Computed values

Sc2InYN4 in P2/m | GGA-PBEsol (remark: doubtful) | static dielectric constant 53.1
NbFr2SeCl5 in No. 107 | HSE | calculated band gap 2.67 eV
Ag3Co2Ti3 in No. 189 | EAM (force field) | elastic constant C44 42.88 GPa | Poisson's ratio (Hill average) 0.356 | longitudinal speed of sound in a polycrystal 4.765 km/s | transverse speed of sound in a polycrystal 2.255 km/s | elastic Debye temperature 298.0 K
rhombohedral sulfur, external pressure of 1 GPa | HSE06+D3 | volume 23.2 Å³ per atom; vs measured: S (R-3) at ambient pressure: volume 23.56 Å³/atom (183 K, diffraction)
ZrSc3As2 in No. 115, same cell size and shape as Sc3ZrSb2 | r²SCAN | phonon-limited resistivity at 300 K 89.0 μΩ cm
In4GaSb5 in I-4 | HSE | volume 33.8 Å³ per atom
CdPt2La2 in No. 12 | LDA | density of states within about 0.4 eV of the Fermi level 0.701 states/eV per atom
NiLaGe in No. 129 | PET-OMat-S (machine-learned potential) | formation energy -0.69 eV per atom